Computed values

HSE06 predicts that tetragonal copper mercury aluminum telluride CuHg2AlTe4 in I-42m has a computed Eg^dir of 0.93 eV and a computed band gap with SOC of 0.67 eV.

HSE06 predicts that triclinic CaSi2B2O8 in P-1 has a computed Eg^dir of 8.41 eV.

HSE06 predicts that orthorhombic calcium thulium gallium selenide Ca2TmGaSe5 in Cmc2_1 (remark: 4f levels left out) has a computed Eg^dir of 2.32 eV.

HSE06 predicts that orthorhombic bismuth indium telluride BiInTe in Pnma has a computed Eg^dir of 0.94 eV and a computed band gap with SOC of 0.35 eV.

HSE06 gives pyrochlore Sn2Lu2O7 a computed Eg^dir of 4.42 eV and a computed band gap with SOC of 4.40 eV.

As measured, MgNb2O6 (Pbcn) has an optical gap of 4.2 eV (single crystal, 15 K, optical absorption edge). HSE06 predicts that tetragonal magnesium niobium oxide MgNb2O6 in P4_2/mnm has a computed Eg^dir of 3.62 eV and a computed band gap with SOC of 3.58 eV.

In experiments on CaSnSiO5 (C2/c), the density is 4.3 g/cm³ (malayaite). HSE06 gives CaSnSiO5 in C2/c a computed Eg^dir of 5.46 eV, a density of 4.51 g cm⁻³ and a decomposition energy (negative if stable) of 3 meV/atom.

HSE06 gives cubic rubidium magnesium zinc fluoride Rb2MgZnF6 in Fm-3m a computed Eg^dir of 8.25 eV and a computed band gap with SOC of 8.24 eV.

HSE06 predicts that orthorhombic lanthanum zinc oxide La4Zn3O9 in Pnma has a computed Eg^dir of 3.43 eV.

HSE06 predicts that monoclinic thallium gold bromide TlAuBr4 in C2/c has a computed Eg^dir of 2.18 eV and a computed band gap with SOC of 2.06 eV.

HSE06 gives rhombohedral cesium samarium selenide CsSmSe2 in R-3m (remark: 4f levels left out) a computed Eg^dir of 3.21 eV and a computed band gap with SOC of 2.39 eV.

HSE06 gives Th3GeO8 in I-42m a computed Eg^dir of 6.09 eV.